At the a model fitted to full electron-phonon transport (PBEsol, on bands fitted to HSE06's, with spin-orbit coupling) level, trigonal B₂S₂Se₂W in P3m1 (carriers: holes) shows a best power factor with holes, as a mean over directions, by a model fitted to full matrix elements of 59 μW/(cm K²).
At the a calculation of effective masses (r²SCAN on HSE06's structure, without spin-orbit coupling) level, Sr2SnGeO6 in I4/m shows a mean hole mass of 1.71 mₑ, a density-of-states mass of the electrons of 0.29 mₑ, an electron mass in the lightest direction of 0.27 mₑ, an electron mass in the heaviest direction of 0.31 mₑ, an electrons' distance to the next band at their edge of 4.07 eV and a density-of-states mass of the holes of 6.57 mₑ.
According to r²SCAN+rVV10, rhombohedral SbSe₃Si in R-3 has a volume of 26.4 Å³/atom.
At the r²SCAN, from the optical spectrum level, rhombohedral AlGa₂Li₂ in R-3m shows a plasma energy of the free electrons of 6.35 eV.
At the r2SCAN level, rhombohedral LuRbSe₂ in R-3m shows a density of 5.90 g/cm³, an energy above competing phases of -177 meV/atom and a cohesive energy of 4.49 eV/atom.
According to r²SCAN+rVV10, from the optical spectrum, tetragonal CsRh₂Si₂ in I4/mmm has a plasma energy of the free electrons of 3.20 eV.
According to r²SCAN+D3, trigonal AlHSiSr in P-3m1 has a density of 3.13 g/cm³ and an energy above competing phases of 14 meV/atom.
According to a calculation of effective masses (r²SCAN on HSE06's structure, without spin-orbit coupling), Cs2HgPdCl6 in I4/mmm has a mean hole mass of 2.32 mₑ, a density-of-states mass of the electrons of 3.17 mₑ, an electron mass in the lightest direction of 1.11 mₑ, an electron mass in the heaviest direction of 2.55 mₑ, an electrons' distance to the next band at their edge of 2.18 eV and a density-of-states mass of the holes of 4.01 mₑ.
According to r2SCAN, D022 TaNi3 in I4/mmm has a density of 12.35 g/cm³, a cohesive energy of 5.82 eV/atom and a states at Fermi level of 0.36 per eV per atom.
At the r2SCAN level, triclinic As₄LiPa₇S₁₂ in P1 shows a volume of 24.6 Å³/atom.
At the r²SCAN+rVV10 level, KGe2SbTe4 in R-3m (remark: without LO-TO splitting) shows a highest zone-center phonon frequency of 175 cm-1.
At the r2SCAN level, hexagonal AgLa₃S₇Sn in P6₃ shows a largest coupling of a longitudinal thickness vibration of 9.0 %, a largest longitudinal piezoelectric strain coefficient of 30.2 pC/N, a largest longitudinal piezoelectric stress coefficient of 1.13 C/m², a largest transverse coefficient e31,f of a clamped film of 1.03 C/m², a largest longitudinal piezoelectric voltage coefficient of 146.9 mV m/N and a largest harvesting figure e31,f²/ε of 6.0 GPa.
At the r2SCAN level, TiGeO4 in I-4 shows a formation energy of -2.46 eV/atom.
Experiment gives AgBr (Fm-3m) a volume of 24.07 Å³/atom (diffraction). At the r²SCAN+rVV10 level, AgBr in Cmcm shows a volume of 23.8 Å³/atom.
According to a learned potential (on structures that it relaxed and DFT didn't), LiBF4 in I41/amd (ion: Li, by: vacancy, directions: 1) has a migration barrier for Li by vacancies, by a learned potential of 0.02 eV.
According to G₀W₀@r²SCAN (with r²SCAN's spin-orbit coupling added), tetragonal Al₂BaTe₄ in I422 has a theoretical least direct gap by G0W0 with spin-orbit coupling of 3.02 eV and a theoretical excess of the least direct gap over the band gap by G0W0 with spin-orbit coupling of 0.40 eV.
According to PBEsol, inverse perovskite CInTi₃ has a rise of the phonon-limited resistivity with temperature at 300 K of 0.39 % per K.
According to r2SCAN, triclinic B₆Rh₄Ru₂Zr₃ in P1 has a theoretical band gap of 0.00 eV.
In the lab, CCaO3 (calcite, R-3c) shows a highest zone-centre phonon of 1440 cm⁻¹ (powder, film, micro-Raman). At the HSE06 level, calcite CCaO₃ in R-3c (remark: without LO-TO splitting) shows a highest zone-center phonon frequency of 1485 cm-1.
According to linear response in PBEsol, cubic AlIr₂Mg in Fm-3m has an electron-phonon coupling λ of 0.11.
At the r2SCAN level, cubic HV₂ in Pn-3m shows a highest vibration at Γ, without the longitudinal shift of 1618 cm⁻¹, a lowest optical vibration of 157 cm⁻¹ and a frequency of H in step with its own copies of 1597 cm⁻¹.
At the r²SCAN+rVV10 level, trigonal P₂Pd₃S₈ in P-3m1 shows a static dielectric constant of 7.3.
According to r²SCAN+rVV10, rhombohedral MnO₃Pt in R3c has a net magnetic moment of 0.00 μB/atom.
At the r2SCAN level, cubic NaSbSe₂ in Fd-3m shows an electronic permittivity of 10.65, a lowest optical vibration at Γ of -23 cm⁻¹ and a highest vibration at Γ, with the longitudinal shift of 200 cm⁻¹.